DFT results

Within GW (G0W0@r²SCAN), P on the O site in CoB₂SnO₆ (#148) (1-in-18 replacement) is found to have a calculated widest gap in the density of states around E_F of 1.814 eV and a calculated energy gap between occupied and unoccupied states of 1.814 eV.

A neutral Rb monovacancy in RbTlClBr (#123) (32-atom supercell) was studied in DFT (PBEsol), where its calculated widest gap in the density of states around E_F equals 2.611 eV and its calculated energy gap between occupied and unoccupied states equals 0.000 eV.

Within HSE06 hybrid DFT, K₃F₂Br (#71) is found to have a calculated widest gap in the density of states around E_F of 5.840 eV and a calculated energy gap between occupied and unoccupied states of 5.840 eV.

In the lab, undoped YCuOSe (tetragonal, P4/nmm) shows an optical gap of 2.58 eV (powder, direct, diffuse reflection). Within r2SCAN meta-GGA, Li on the Cu site in YCuOSe (#129) (1-in-8 replacement) is found to have a calculated widest gap in the density of states around E_F of 1.912 eV and a calculated energy gap between occupied and unoccupied states of 1.912 eV.

Within HSE06 hybrid DFT, As substituting for S in Ag2HgGeSTe3 (Cm) (1 in 4) is found to have a calculated widest gap in the density of states around E_F of 0.232 eV and a calculated energy gap between occupied and unoccupied states of 0.000 eV.

Experimentally, undoped CdO (Fm-3m) has an optical gap of 2.1 eV (mostly optical data, may exceed electronic gap). A neutral Cd vacancy in CdO (Pm-3n) (24-atom cell) was studied in TASK, where its calculated widest gap in the density of states around E_F equals 1.700 eV and its calculated energy gap between occupied and unoccupied states equals 0.000 eV.

Within AM05, Se substituting for O (site 6 of 6) in Ca2LaNbO6 (Pc) (1 in 24) is found to have a calculated widest gap in the density of states around E_F of 2.957 eV and a calculated energy gap between occupied and unoccupied states of 2.957 eV.

Neutral antisite In on the Ti sublattice in Ti₂Pt₂InSb (#122) (24-atom supercell) was studied in DFT (PBEsol), where its calculated widest gap in the density of states around E_F equals 0.631 eV and its calculated energy gap between occupied and unoccupied states equals 0.000 eV.

Within HSE06 hybrid DFT, Cd₇BiSe₈ (#115) (well-separated dopants) is found to have a calculated widest gap in the density of states around E_F of 1.391 eV and a calculated energy gap between occupied and unoccupied states of 0.000 eV.

Within HSE06 hybrid DFT, In4SnO8 (C2/m) is found to have a calculated widest gap in the density of states around E_F of 2.716 eV and a calculated energy gap between occupied and unoccupied states of 2.716 eV.

Experimentally, undoped CuPS3 (P42/mnm) has a band gap of 2.2 eV (298 K, UV-vis diffuse reflectance). Se on the S site (2-fold site) in CuPS₃ (#136) (1-in-24 replacement) was studied in HSEsol, where its calculated widest gap in the density of states around E_F equals 2.166 eV and its calculated energy gap between occupied and unoccupied states equals 2.166 eV.

Within HSEsol, a neutral H interstitial in CsNaC2 (Pbcm) (32-atom cell) is found to have a calculated widest gap in the density of states around E_F of 3.652 eV, a calculated energy gap between occupied and unoccupied states of 0.318 eV, a M_tot per cell of 1 Bohr magnetons and a maximum local spin moment of 0.065 Bohr magnetons.

Within DD-r²SCANH, Ca on the Sr site in tetragonal strontium molybdate(VI) (1-in-8 replacement) is found to have a calculated widest gap in the density of states around E_F of 6.583 eV and a calculated energy gap between occupied and unoccupied states of 6.583 eV.

Within HSE06 hybrid DFT, In₃Ga₄As₇ (#146) is found to have a calculated widest gap in the density of states around E_F of 0.841 eV and a calculated energy gap between occupied and unoccupied states of 0.841 eV.

Within r²SCANh, Sn₆GeO₈ (#186) is found to have a calculated widest gap in the density of states around E_F of 2.679 eV and a calculated energy gap between occupied and unoccupied states of 2.679 eV.

Within r²SCAN+D4, a neutral Na monovacancy in CsNa₂CuO₂ (#139) (30-atom supercell) is found to have a calculated widest gap in the density of states around E_F of 2.361 eV and a calculated energy gap between occupied and unoccupied states of 0.000 eV.

Within HSE06 hybrid DFT, Te on the I site (site 1 of 3) in CsRb₄I₅ (#71) (1-in-15 replacement) is found to have a calculated widest gap in the density of states around E_F of 2.616 eV, a calculated energy gap between occupied and unoccupied states of 1.330 eV and a M_tot per cell of 1 Bohr magnetons.

Te substituting for S in SO3 (P21/c) (1 in 8) was studied in HSE06+D3(BJ), where its calculated widest gap in the density of states around E_F equals 4.689 eV and its calculated energy gap between occupied and unoccupied states equals 4.689 eV.

Ge on the As site in BaZrAs₂O₈ (#12) (1-in-8 replacement) was studied in B3LYP, where its calculated widest gap in the density of states around E_F equals 3.548 eV, its calculated energy gap between occupied and unoccupied states equals 2.613 eV, its M_tot per cell equals 1 Bohr magnetons and its maximum local spin moment equals 0.778 Bohr magnetons.

Ba₂LaTaO₆ (#148) was studied in GW (G0W0@HSE06), where its calculated widest gap in the density of states around E_F equals 5.471 eV and its calculated energy gap between occupied and unoccupied states equals 5.471 eV.

Within BLYP, Cl on the S site in MgAg₂SnS₄ (#111) (1-in-16 replacement) (remark: doubtful) is found to have a calculated widest gap in the density of states around E_F of 0.505 eV.

Within WC, double perovskite MgLa₂GeO₆ is found to have a calculated widest gap in the density of states around E_F of 4.429 eV and a calculated energy gap between occupied and unoccupied states of 4.429 eV.

Pb on the Au site in AuCoS₂ (#13) (1-in-8 replacement) was studied in HSE06 hybrid DFT, where its calculated widest gap in the density of states around E_F equals 0.683 eV and its calculated energy gap between occupied and unoccupied states equals 0.000 eV.

Experimentally, HgO (Pnma) has a band gap of 2.2 eV. montroydite (mercury monoxide) was studied in DFT-LDA (remark: doubtful: it relaxed to a cell whose proportions differ from the given one's by over 8%), where its calculated widest gap in the density of states around E_F equals 0.405 eV and its calculated energy gap between occupied and unoccupied states equals 0.405 eV.

Within r2SCAN meta-GGA, a neutral Sr self-interstitial in SrRhO₆At (#149) (27-atom supercell) is found to have a calculated widest gap in the density of states around E_F of 1.285 eV and a calculated energy gap between occupied and unoccupied states of 0.000 eV.

Experimentally, undoped Cu2ZnGeS4 (stannite, I-42m) has a band gap of 2.25 eV (300 K, direct). Within vdW-DF-cx, Co on the Cu site in stannite CZGeS (#121) (1-in-10 replacement) is found to have a calculated widest gap in the density of states around E_F of 0.436 eV and a calculated energy gap between occupied and unoccupied states of 0.000 eV.

Within WC, a neutral Si monovacancy in SnGeSi₂O₈ (#81) (48-atom supercell) is found to have a calculated widest gap in the density of states around E_F of 1.445 eV and a calculated energy gap between occupied and unoccupied states of 1.020 eV.

Pb on the In site (site 3 of 3) in In₃Al₅N₈ (#8) (1-in-9 replacement) was studied in r²SCAN-L, where its calculated widest gap in the density of states around E_F equals 1.494 eV and its calculated energy gap between occupied and unoccupied states equals 0.000 eV.

Experiment gives Te (P3121) a band gap of 0.33 eV (298 K). tellurium (#152) was studied in M06-SX (remark: doubtful: it relaxed to a cell whose proportions differ from the given one's by over 8%), where its calculated widest gap in the density of states around E_F equals 1.682 eV and its calculated energy gap between occupied and unoccupied states equals 1.682 eV.

When undoped ZnPS3 (C2/m) is measured, the band gap is 3.3 eV (optical absorption). Se substituting for S in ZnPS3 (R-3) (1 in 24) was studied in DD-r²SCANH, where its calculated widest gap in the density of states around E_F equals 3.646 eV and its calculated energy gap between occupied and unoccupied states equals 3.646 eV.

lithium monophosphide (#14) was studied in DFT (PBEsol), where its calculated widest gap in the density of states around E_F equals 0.702 eV and its calculated energy gap between occupied and unoccupied states equals 0.702 eV.

wurtz-stannite Ag₂CdSnS₄ was studied in evGW@r²SCAN, where its calculated widest gap in the density of states around E_F equals 1.129 eV and its calculated energy gap between occupied and unoccupied states equals 1.129 eV.